crystal	space group	case	functional	remark	result	experimental value
Au1 Cu5 Sn6	C2/m, #12	-	PET-OMat-S (machine-learned potential)	-	Hill shear modulus 27.62 GPa; polycrystalline Young's modulus (Hill) 72.85 GPa	-
ordered Ge0.25Si0.75O2	Immm, #71	+1.5% shear strain between [010] and [001]	AM05	-	direction-averaged hole mass m_h (harmonic mean) 1.299 m_0	-
N2 Nb1 Zr1	Imma, #74	-	PET-MAD-S 1.6 (machine-learned potential)	-	formation energy from the elements -1.53 eV/atom	-
rhombohedral Sb	-	-	DFT-LDA	-	volume 29.7 A^3/atom	volume = 30.20 Å³/atom (diffraction)
Al1 Cu1	Pm-3m, #221	-	WC	-	D(E) averaged from about 0.2 eV below to about 0.2 eV above E_F 0.339 states/eV per atom; average v_F 9.070 10⁵ m/s	-
ordered Cd0.5Zn0.5Te	P3m1, #156	-	Stillinger-Weber (force field)	-	Hill shear modulus 20.41 GPa; polycrystalline Young's modulus (Hill) 53.69 GPa; elastic stiffness coefficient c11 83.26 GPa; elastic stiffness coefficient c12 37.08 GPa; elastic stiffness coefficient c13 30.84 GPa; elastic stiffness coefficient c33 73.91 GPa	-
N2 O1 Ti2	Cc, #9	-1.2% biaxial strain in the (001) plane	GGA-PBE	doubtful	electron effective mass m* 1.46 m_0	-
Ni3 Pb2 Pt3	P-4m2, #115	-	GGA-PBEsol	-	a 3.909 angstrom; cell parameter along the c axis 7.910 angstrom; theoretical density 16.15 g/cm³; mean distance to the closest neighbouring atom 2.741 angstrom	-